DFT results

Formula	Symmetry	Case	Theory	Remark	Highest Γ-point phonon frequency [cm-1]	experiment
AsPSn2	R3m	-	PET-MAD-S 1.6+D3(BJ) (machine-learned potential)	without LO-TO splitting	368	-
GaY3Zn2	P-3m1	-	PET-OMat-S (machine-learned potential)	without LO-TO splitting	164	-
HfO4Sn	I-4m2	-	r²SCAN	without LO-TO splitting	721	-
AgLu2Zr2	I4/mmm	on the lattice of Sc2Zr2Ag	r²SCAN	without LO-TO splitting	180	-
Al4AsSb3	R-3m	-	SOGGA	without LO-TO splitting	284	-
2H-TaS2	P63/mmc	+3% biaxial strain in the (0001) plane	rev-vdW-DF2	without LO-TO splitting	392	unstrained TaS2 (2H, P63/mmc): highest zone-centre phonon 400 cm⁻¹ (Raman spectroscopy)
Y2VAu3	R-3m	-	PBEsol	without LO-TO splitting	239	-
AlAsInP	Pmm2	-0.75% uniaxial strain along [001]	GFN1-xTB (tight binding)	without LO-TO splitting	397	-